According to r2SCAN+D3(BJ), AgGaP2S6 (C2) has an energy of formation of -0.5 eV/atom.
At the OFR2 level, ZrVSi (P4/nmm, no. 129) shows an energy of formation of -0.8 eV/atom.
At the DFT-PBEsol level, MoW₅ (C2/m, no. 12) shows an energy of formation of 0.0 eV/atom.
According to DFT-r2SCAN, Y₂ZnSb₄ (P4̄m2, no. 115) has an energy of formation of -0.8 eV/atom.
At the DFT-PBEsol level, PdPt₃Al₈ (Pm3̄m, no. 221) shows an energy of formation of -0.8 eV/atom.
At the DFT (LDA) level, WMoRuNi (Pmm2, no. 25) shows an energy of formation of 0.0 eV/atom.
According to DFT-PBEsol, Rb2Fe3IrAs4 (C222) (remark: doubtful) has an energy of formation of -0.3 eV/atom.
According to PET-OMAD-S (machine-learned potential), ScVB₄ (P6/mmm, no. 191) has an energy of formation of -0.9 eV/atom.
According to DFT-PBEsol, BeAg2PbSe4 (I-4) has an energy of formation of -0.3 eV/atom.
According to optB86b-vdW, Mg2Hg4Se3S3 (P1) (remark: doubtful: it includes the strain energy of another functional's geometry) has an energy of formation of -0.6 eV/atom.
According to N12, ordered Cs₀.₅Rb₁.₅Te₀.₇₅Se₀.₂₅ (Fmm2, no. 42) has an energy of formation of -0.9 eV/atom.
At the DFT-PBEsol level, Sr2YAuO6 (Fm-3m) shows an energy of formation of -2.1 eV/atom.
According to DFT-PBEsol, In₃Sb₂ (P3̄m1, no. 164) has an energy of formation of 0.0 eV/atom.
At the DFT-r2SCAN level, ordered In₀.₅Al₀.₅BP₂ (Pmm2, no. 25) shows an energy of formation of -0.2 eV/atom.
According to DFT-PBEsol, Mg₇S₃Te₄ (Imm2, no. 44) has an energy of formation of -1.0 eV/atom.
At the DFT-HSE06 level, Ba2Ga4Te3Se5 (Pm) shows an energy of formation of -1.1 eV/atom.
According to DFT-PBEsol, ordered CdSi₀.₅Ge₀.₅N₂ (I4̄, no. 82) has an energy of formation of -0.4 eV/atom.
At the PET-MAD-S 1.6 (machine-learned potential) level, Sn₅C₃Si₂ (Cm, no. 8) shows an energy of formation of 0.6 eV/atom.
According to optB86b-vdW, BiSeBr (P6₃mc, no. 186) has an energy of formation of -0.7 eV/atom.
At the r2SCAN+rVV10 level, SrMg5P4 (P-3m1) (remark: doubtful: it includes the strain energy of another functional's geometry) shows an energy of formation of -1.0 eV/atom.
According to RPA@r2SCAN, Ta₂VSi₂Ge (Cmmm, no. 65) has an energy of formation of -0.2 eV/atom.
At the PET-MAD-S 1.6 (machine-learned potential) level, ordered WNbGe₀.₅Si₃.₅ (P4mm, no. 99) shows an energy of formation of -0.3 eV/atom.
At the DFT-r2SCAN level, In3Au4Sn (Im-3m) shows an energy of formation of -0.1 eV/atom.
At the vdW-DF-cx level, RhAuCu₄ (F4̄3m, no. 216) shows an energy of formation of 0.1 eV/atom.
According to DFT-PBEsol, ordered Ga₀.₅Al₀.₅BSb₂ (Pmm2, no. 25) has an energy of formation of 0.3 eV/atom.
According to DFT-r2SCAN, Ti₂Ge₂O₇ (C2/m, no. 12) (remark: doubtful: it relaxed to a cell whose proportions differ from the given one's by over 8%) has an energy of formation of -2.4 eV/atom.
At the DFT-PBEsol level, CsBeP (P6̄m2, no. 187) shows an energy of formation of -0.4 eV/atom.
According to DFT-PBEsol, ScHfTi₂C₄ (P2/m, no. 10) has an energy of formation of -0.8 eV/atom.
At the DFT-r2SCAN level, Ti₃Mo (Cmcm, no. 63) shows an energy of formation of 0.0 eV/atom.
According to rSCAN, Zr₂Al₃ (P4/m, no. 83) has an energy of formation of -0.5 eV/atom. In the lab, Zr2Al3 (Fdd2) shows a formation enthalpy of -270 kJ/mol (Knudsen effusion).
According to DFT-PBEsol, La₂AgAuIn₂Ga₄ (C2, no. 5) has an energy of formation of -0.6 eV/atom.
At the DFT (LDA) level, LiN₃ (R3̄m, no. 166) shows an energy of formation of -0.4 eV/atom. Experiment gives LiN3 (C2/m) a formation enthalpy of 2.6 kcal/mol (298 K).